First-principles data

r2SCAN predicts that SnSi₄Ge₂C (No. 6) ((001) plane strained biaxially by -1%) has a distance from Si to its farthest first-shell neighbor of 2.529 Å and an out-of-plane strain ε_⊥ for the (001) orientation of 0.520 %.
PBEsol+U predicts that Ba2HfOS3 (Immm) has a bulk elastic modulus of 76 GPa.
PBEsol predicts that AlNbO₄ (No. 13) has an isotropic shear modulus μ (Hill approximation) of 90.67 GPa, an E_Hill of 237.7 GPa, a VRH Poisson's ratio of 0.311, a longitudinal sound velocity v_l (polycrystalline) of 8.064 km s⁻¹ and a transverse acoustic velocity v_T in polycrystalline form of 4.225 km s⁻¹.
rVV10 gives Sn₃SSe₅ (No. 156) (P = 2 GPa) a minimum optical phonon frequency ω_min at the Γ point (imaginary modes negative) of 25.97 1/cm.
evGW0@r2SCAN gives orthorhombic LaScO₃ (+1.2% [010] uniaxial strain) a calculated E_gap of 7.1 eV. In experiments on unstrained LaScO3 (Pnma), the band gap is 6.0 eV (onset of optical conductivity).
PBEsol predicts that Hf4PdGa (I422) has a bulk elastic modulus of 136 GPa.
r2SCAN gives WRuIr₂ (No. 119) a minimum optical phonon frequency ω_min at the Γ point (imaginary modes negative) of 114.9 1/cm.
PBEsol predicts that Sc₅AgS₈ (No. 216) has a ΔE_f of -1.7 eV/atom.
r2SCAN gives In₂GaAl₂Sb₅ (No. 44) a ΔE_f of -0.2 eV/atom.
PBE0-1/3+SOC gives Hg₃Se₂Te (No. 5) a calculated minimum direct band gap of 1.854 eV.
PET-OMAD-S (machine-learned potential) predicts that cotunnite (PbCl₂) (No. 62) (remark: without LO-TO splitting) has a maximum zone-center phonon frequency (no LO-TO splitting) of 215 1/cm.
r2SCAN gives PbSi4C4Sn (P3m1) (on the lattice of GeSi4C4Sn) a minimum optical phonon frequency ω_min at the Γ point (imaginary modes negative) of -51.36 1/cm.
PBEsol predicts that Ba₂LaHfO₆ (No. 12) has a bulk elastic modulus of 112 GPa.
PET-OMat-S (machine-learned potential) gives Sr₂Ni₃P₄ (No. 115) an isotropic shear modulus μ (Hill approximation) of 62.15 GPa, an E_Hill of 153.1 GPa, a stiffness matrix element C11 of 169.8 GPa, a stiffness matrix element C12 of 58.86 GPa, a stiffness matrix element C13 of 59.17 GPa and a stiffness matrix element C33 of 160.7 GPa.
LDA (VWN) predicts that Al₂O₃ (No. 194) has a calculated minimum direct band gap of 4.396 eV. As measured, Al2O3 (α, R-3c) has a band gap of 8.7 eV (single crystal).
PBEsol+DMFT predicts that TiGeO₄ (No. 216) has a largest persistent d-electron local moment in the paramagnet of 0.000 Bohr magnetons and a largest instantaneous d-shell magnetic moment of 1.206 Bohr magnetons.
PBEsol gives RbLiSO₄ (No. 216) (same cell size and shape as CsLiSO₄) a calculated E_gap of 5.0 eV.
mBJ predicts that Cs₂SnS₂O₈ (No. 166) (remark: doubtful) has a CBM effective mass of 1.55 m0.
AM05 predicts that Cu (No. 225) (-1% [001] uniaxial strain) has a DOS within ~0.2 eV of E_F of 0.295 states/eV per atom, an average electron speed at the Fermi level of 11.00 10⁵ m/s, a Drude ħω_p (rms average over x, y and z) of 9.145 eV, an in-plane Drude plasma frequency of 9.146 eV, a c-axis Drude plasma frequency of 9.143 eV and a (ρλ)_avg over directions of 6.502 10⁻¹⁶ Ω m². In the lab, unstrained Cu (Fm-3m) shows a plasma energy of 9.04 eV (unscreened Drude value), a plasma energy of 9.3 eV (optical constants) and a plasma energy of 9.3 eV (bulk).
MACE-MPA-0 (machine-learned potential) gives CdZn₂In₂O₆ (No. 160) a minimum optical phonon frequency ω_min at the Γ point (imaginary modes negative) of 44.65 1/cm.
PBEsol predicts that Cs₃BO₃ (No. 176) has a calculated E_gap of 1.1 eV.
PBEsol gives Cs₂Hg₃Ti₂S₈ (No. 2) (remark: doubtful) a directionally averaged hole effective mass (harmonic mean) of 2.087 m0.
r2SCAN gives Sn₅S₃Te₂ (No. 12) a volumetric mass density of 5.654 g/cm3, a ⟨d_NN⟩ of 2.832 Å, a cell length a of 13.91 Å, a b of 4.249 Å, a length of lattice vector c of 10.76 Å and a cell angle beta (conventional cell) of 119.3 °.
r2SCAN predicts that RuRh3Ga4 (P4/mmm) has a volume of 13 Å³ per atom.
optB88-vdW predicts that Ca2ZnN2 (C2/m) has a ΔE_f of -1.0 eV/atom. Measurements on Ca2ZnN2 (I4/mmm) find a formation enthalpy of -379 kJ/mol (298 K, calorimetry).
PBEsol predicts that SrLaNaSSe₂ (No. 63) has a direction-averaged optical dielectric constant of 6.243 and a polarization-averaged long-wavelength refractive index of 2.499.
OFR2 predicts that Sc₃Y₂GaN₆ (No. 187) has a CBM effective mass of 0.52 m0.
SOGGA11 predicts that LaAg₂Ga₂ (No. 139) has a volume of 22 Å³ per atom.
PBEsol predicts that Ga₅AlP₄Sb₂ (No. 25) has a longitudinal sound velocity v_l (polycrystalline) of 5.327 km s⁻¹, a transverse acoustic velocity v_T in polycrystalline form of 3.070 km s⁻¹ and a Debye temperature Θ_D from the average sound velocity of 358.4 K.
PBEsol gives alpha-Ta a DOS within ~0.4 eV of E_F of 1.326 states/eV per atom, a Drude ħω_p (rms average over x, y and z) of 9.103 eV and a (ρλ)_avg over directions of 4.122 10⁻¹⁶ Ω m². When Ta (Im-3m) is measured, the plasma energy is 7.2 eV (295 K, Drude fit).
r2SCAN gives Mo2CSi (Pmn21) a cell length a of 3.007 Å, a b of 6.586 Å, a length of lattice vector c of 5.201 Å, a volumetric mass density of 7.481 g/cm3 and a ⟨d_NN⟩ of 2.179 Å.
vdW-DF-C09 gives ZnSc₄P₄S (No. 160) a directionally averaged hole effective mass (harmonic mean) of 2.371 m0.